| crystal | space group | system | theory | remark | result | lab value |
|---|---|---|---|---|---|---|
| cubic zinc(II) selenide | - | - | r²SCAN | - | average lattice thermal conductivity at 300 K 18.93 W m⁻¹ K⁻¹; average lattice thermal conductivity of the isotopically pure crystal at 300 K 20.10 W m⁻¹ K⁻¹ | thermal conductivity = 0.19 W/(cm K) (300 K, lattice part) |
| Na3H2F | P-3m1 | - | r²SCAN+D3(BJ)+SOC | - | effective mass of electrons 0.52 m0 | - |
| NiAuAgIn2 | P3m1 | - | MACE-MPA-0 (machine-learned potential) | - | bulk modulus 76 GPa | - |
| BeZnS2 | I-42d | - | r²SCAN | - | harmonic average of the effective mass of holes over crystal directions 0.607 m0 | - |
| La2SbSe | C2/m | - | LDA | - | cell volume per atom 30.1 A^3/atom | - |
| Au4Al2Sn3BiSb2 | I-42m | - | PBEsol | - | formation energy from the elements -0.10 eV/atom | - |
| titanium tin platinum selenide (TiSnPtSe6) | P3m1 | (0001)-plane biaxial strain: +1.2% | rev-vdW-DF2 | - | density of states within about 0.2 eV of the Fermi energy 0.266 states/eV per atom; ΔE vs. the undeformed cell 2.791 meV atom⁻¹; average in-plane stress (tensile positive) 1.520 GPa | - |
| InAlPAs | Cc | - | PBEsol | doubtful | total (electronic + ionic) dielectric constant 13.1 | - |
| Sc3SeS | P2/m | - | PBEsol | - | cell volume per atom 20.0 A^3/atom | - |
| Sr2Ag4AlPbGe2 | C2 | - | r²SCAN+rVV10 | - | cell volume per atom 22.5 A^3/atom | - |
| Ba-Sr-Na compound Ba2SrNa | Cmmm | - | r²SCAN | - | density of states within about 0.2 eV of the Fermi energy 1.288 states/eV per atom; average electron speed at the Fermi level 2.578 10⁵ m/s; directionally averaged bare plasma frequency 2.575 eV; orientationally averaged ρλ figure of merit 26.73 10⁻¹⁶ Ω m² | - |
| ZnCoP2O7 | P1 | - | SevenNet-l3i5 (machine-learned potential) | - | cell volume per atom 11.7 A^3/atom | ZnCoP2O7 (P21/c): volume = 10.92 Å³/atom (294 K, diffraction) |
| In4P3As | P3m1 | +0.8% [0001] uniaxial strain | r²SCAN | - | lowest q = 0 optical phonon frequency ν_opt (minus sign if imaginary) 40.81 cm-1 | - |
| W-Mo-Pt compound WMoPt2 | P4/mmm | - | PBEsol | - | density of states within about 0.2 eV of the Fermi energy 0.847 states/eV per atom; average electron speed at the Fermi level 4.155 10⁵ m/s; GH 160.6 GPa; VRH Young's modulus 411.5 GPa; elastic stiffness c11 622.7 GPa; elastic stiffness c12 97.37 GPa | - |
| gallium carbide (Ga4C3) | R-3m | (0001)-plane biaxial strain: +1.6% | r²SCAN | - | cell volume per atom 12.6 A^3/atom | - |
| RbNaZrF6 | P312 | - | PBE0+SOC | - | calculated E_gap 10.08 eV | - |